Simulation summary

In2GaAlSe6 [Cm], sheet, 2 layers by PBE+D3(BJ) → cleaving energy 0.3 J/m^2
monoclinic tungsten diphosphide by RPBE → electronic density of states near the Fermi level (within about 0.2 eV) 0.277 states/eV per atom
Bi$_{4}$O$_{4}$TeSe [Cmmm] by PBE+D3 → highest Γ-point phonon frequency of the simulation cell 450.0 cm⁻¹, mixing energy relative to Bi$_{2}$O$_{2}$Se and Bi$_{2}$O$_{2}$Te in the I4/mmm structure 6.294 meV per atom
VSnO$_{4}$ [Cmmm], (100) surface plane, 6.5-Å-thick slab by PBEsol → surface energy per unit area 0.8 J/m^2
antifluorite K2PtCl6 [Fm-3m], (110) surface, 3.4 Å film by PBE0@PBE → computed direct band gap 4.488 eV
FeB [Pnma] by PBE → electronic density of states near the Fermi level (within about 0.4 eV) 0.760 states/eV per atom, near-E$_{F}$ spin polarization -65.30 %, highest spin moment of any atom 1.178 Bohr magnetons [observed: ordered moment 1.1 μB (for Fe, 4 K, magnetisation)]
Pt3Se5S [R3], sheet, 2 layers by LDA (remark: doubtful) → conduction band minimum below the vacuum level 5.0 eV
Mg$_{3}$ZnO$_{4}$ [Pm$\bar{3}$m], In$_{Mg}$, 1/12 substitution by PBEsol → energy of substitution 4.9 eV